Computed values

Calculations on zinc-blende CdSe (+0.8% biaxial strain in the (110) plane) with r2SCAN meta-GGA yield a mean electron mass of 0.09 electron masses. In experiments on CdSe (F-43m), the electron mass is 0.119 m_e (film, doped, 10.5 nm, 4.2 K, cyclotron resonance).
With DFT (PBEsol), we obtain for α-quartz SiO2 (P3221) (+3% shear strain between [0001] and [11-20]) (remark: doubtful: the differences between the cells may be largely numerical noise or rounding) a mean electron mass of 0.50 electron masses. In experiments on SiO2 (amorphous), the electron mass is 0.5 m_e (film, tunnelling effective mass, thermally grown thin oxide, Fowler-Nordheim tunnelling).